DFT results

Q: What does Boltzmann equation in PET-MAD, on a structure that the potential relaxed and DFT didn't give for Zn3GeP2Se2 [P-4m2, no. 115] (temperature: 300)?
A: The mean lattice thermal conductivity at 300 K by the Boltzmann equation in a learned potential is 18.96 W/(m K), the lattice thermal conductivity in its best direction at 300 K by the Boltzmann equation in a learned potential is 21.15 W/(m K), the lattice thermal conductivity in its worst direction at 300 K by the Boltzmann equation in a learned potential is 14.58 W/(m K), the ratio of the best direction's lattice thermal conductivity to the worst's at 300 K by the Boltzmann equation in a learned potential is 1.45, the mean lattice thermal conductivity with one isotope of each element at 300 K by the Boltzmann equation in a learned potential is 20.28 W/(m K) and the mean width of the phonons, as a share of their frequency, at 300 K by the Boltzmann equation in a learned potential is 0.80 %.

Q: What does r2SCAN+rVV10 give for Mg2In4Se3S5 [Cm, no. 8]?
A: The shear modulus is 25 GPa and the Young's modulus is 67 GPa.

Q: What does Boltzmann equation in r2SCAN+U give for delafossite CuGaO2 [R-3m, no. 166] (temperature: 300)?
A: The mean lattice thermal conductivity in r2SCAN+U at 300 K is 29.0 W/(m K), the lattice thermal conductivity in its worst direction at 300 K by the Boltzmann equation in r2SCAN+U is 23.45 W/(m K), the ratio of the best direction's lattice thermal conductivity to the worst's at 300 K by the Boltzmann equation in r2SCAN+U is 1.70, the mean width of the phonons, as a share of their frequency, at 300 K by the Boltzmann equation in r2SCAN+U is 1.90 % and the share of the lattice thermal conductivity that is tunnelling between modes at 300 K by the Boltzmann equation in r2SCAN+U is 1.00 %.

Q: What does r2SCAN+rVV10 give for Au6Sn7Si3P12 [R3, no. 146]?
A: The volume is 21 Å³/atom.

Task: estimate the DFT-r2SCAN result for the (001) face of Zn3Si2O7 [P2_1, no. 4].
Answer: surface energy 0.9 J/m2

Q: What does DFT-r2SCAN give for CaBeB2O5 [C2, no. 5]?
A: The volume is 10 Å³/atom.
Measurements on CaBeB2O5 (P21/c) find a volume of 9.16 Å³/atom (diffraction).

Task: estimate the r2SCAN+rVV10 result for Sn3SbAs2 [P-3m1, no. 164].
Answer: density 6.92 g/cm³, cohesive energy 3.27 eV/atom and states at Fermi level 0.322 per eV per atom

Q: What does r2SCAN+rVV10 give for MnAl2Sb2Te [P3m1]?
A: The bulk modulus is 52 GPa.